Cu2HfZr2S8 (C2/m); PBEsol+SOC; density of states within about 0.4 eV of the Fermi level 0.402 states/eV per atom
CoPtAs (P4/nmm), same cell size and shape as CoNiAs; DFT (PBEsol); density of states within about 0.2 eV of the Fermi level 0.248 states/eV per atom
RbLi2BrCl2 (Immm), +0.8% uniaxial strain parallel to [010]; HSE06+BSE; binding energy of the lowest direct exciton 0.885 eV; energy of the lowest bright exciton 5.208 eV; refractive index at 589 nm with excitons 1.827
V4WC4O (R-3m); PET-MAD-S 1.6 (machine-learned potential); elastic constant C44 127.9 GPa; Poisson's ratio (Hill average) 0.293; longitudinal speed of sound in a polycrystal 7.350 km/s; transverse speed of sound in a polycrystal 3.979 km/s; elastic Debye temperature 628.2 K
IrTi7 (P2/m); r2SCAN meta-GGA; energy of formation -0.2 eV per atom
Zr2Ru3CoSi2Ge (Amm2); DFT (PBEsol); density of states within about 0.2 eV of the Fermi level 0.589 states/eV per atom
V2C (Pnma); optB86b-vdW; reflectance at 589 nm 57.40 %; refractive index at 589 nm 4.032; extinction coefficient at 589 nm 3.541; refractive index at 193 nm 1.599; extinction coefficient at 193 nm 2.684
K2MgCl2I2 (I4/mmm), at 1.5 GPa; r2SCAN meta-GGA; median energy of the optical transitions 8.746 eV
MgGeN2 (R-3m), +1% uniaxial deformation along [1-100], cell otherwise fixed; TM; energy relative to the unstrained cell 1.187 meV/atom; uniaxial stress, positive in tension 4.548 GPa
YTa4Mn5 (P4/mmm); DFT (PBEsol); volume 15 Å³ per atom
MgZrCu (P4/nmm); mTASK; density of states within about 0.2 eV of the Fermi level 0.321 states/eV per atom
CaFeNiSi2 (I-4m2); DFT-LDA; computed band gap 0.0 eV
TiCo5 (F-43m), ε_biax = +0.75% in the (001) plane; MACE-MPA-0 (machine-learned potential); energy relative to the unstrained cell 1.140 meV/atom; mean in-plane stress, positive in tension 2.009 GPa
C2H6Zn (P2_1/c); HSE06+D3(BJ) (remark: doubtful: it includes the strain energy of another functional's geometry); energy of formation 0.0 eV per atom
cubic perovskite BaNbO3 (Pm-3m), +2% biaxial strain in the (110) plane; DFT (PBEsol); volume 14 Å³ per atom [observed: unstrained BaNbO3 (Pm-3m): volume = 13.18 Å³/atom (diffraction)]
ordered ZnGe0.5Si0.5N2 (I-42m); PET-OMat-S (machine-learned potential); lowest optical phonon at the zone centre (negative if imaginary) 175.8 cm⁻¹
C9H8INO2S (P-1); r²SCAN+D3(BJ); lattice constant a 4.225 Å; lattice constant b 9.231 Å; lattice constant c 13.62 Å; density 2.030 g/cm³; mean distance to the nearest neighbour 1.244 Å; shortest distance from H to its first shell of neighbours 1.088 Å [observed: a = 4.313, b = 9.435, c = 13.821 Å (298 K, on the paper's own axes)]
Mg3PbSe2Te2 (Fmm2); HISS; mean electron mass 0.51 electron masses
GaFeTa2O8 (Cm); HSE06 hybrid DFT; largest spin moment on one atom 4.245 μB
Mg2Al2MnS6 (C2/m); PBEsol+DMFT; largest lasting moment of a d shell in the paramagnet 4.771 μB; largest instantaneous moment of a d shell 4.795 μB
ZrPdGe (Pnma); r2SCAN meta-GGA; bulk modulus 160 GPa
Pd2Si (Fm-3m); optB86b-vdW (remark: without LO-TO splitting); top optical phonon 316 cm⁻¹
Ta6HfRu (I4/mmm); PET-MAD-S 1.6 (machine-learned potential); lowest optical phonon at the zone centre (negative if imaginary) 88.06 cm⁻¹
ordered In0.875Ga0.125Te0.375Se0.625 (P3m1), +3% biaxial strain in (0001), no Poisson relaxation; rev-vdW-DF2; energy relative to the unstrained cell 12.09 meV/atom; mean in-plane stress, positive in tension 1.948 GPa